First-principles data

compound; symmetry; case; theory; remark; result; observed
ordered ZnS0.6Se0.4; R3m; at a pressure of 2 GPa; PBEsol+D3(BJ); -; theoretical smallest direct gap 1.925 eV; -
AgCu4Al5; C2/m; -; PET-OMat-S (machine-learned potential); -; bulk modulus 101 GPa; -
Ta2N; P-31m; -; LDA; doubtful: it includes the strain energy of another functional's geometry; energy of formation -1.20 eV/atom; formation enthalpy -270.7 kJ/mol (298.15 K, combustion bomb calorimetry)
LuAlTa2Se8; Cm; -; HSE06; -; theoretical band gap 1.07 eV; -
Nb2O5; I4/mmm; -; PW91; -; theoretical smallest direct gap 0.920 eV; Nb2O5 (orthorhombic, Pbam): band gap 3.5 eV
ZrAsBr; -; 2D slab, uniaxial ΔL/L0 = +1.2% along the in-plane direction orthogonal to a shortest lattice vector; LDA; -; "mean distance to the nearest neighbour 2.656 Å; height between the outermost atoms 3.205 Å; shortest distance from Zr to its first shell of neighbours 2.571 Å; longest distance from Zr to its first shell of neighbours 2.843 Å; transverse strain in the plane -0.239 %"; -
B2 TiZn; Pm-3m; -0.8% biaxial strain in the (001) plane; WC; -; volume 14.7 Å³/atom; -
ordered In0.75Ga0.25P; Amm2; -; MACE-MPA-0 (machine-learned potential); without LO-TO splitting; top optical phonon 333 cm-1; -
Be2TaVC2; P-6m2; fixed Be2TaVB2 cell; PBEsol; -; "mean distance to the nearest neighbour 2.025 Å; mean distance from the C site to its 3 nearest neighbours 1.853 Å"; -
rutile TiO2; -; under biaxial strain of -0.5% in the (001) plane; MACE-MPA-0 (machine-learned potential); -; volume 10.6 Å³/atom; unstrained TiO2 (P42/mnm): volume 10.41 Å³/atom (diffraction)
MgSn3O4; -; 2D slab; HSE06; -; theoretical smallest direct gap 3.654 eV; -
Co2Ni2PbGe; P3m1; at 2.5 GPa; CHGNet 0.3.0 (machine-learned potential); doubtful: it relaxed to a cell whose proportions differ from the given one's by over 8%; volume 14.0 Å³/atom; -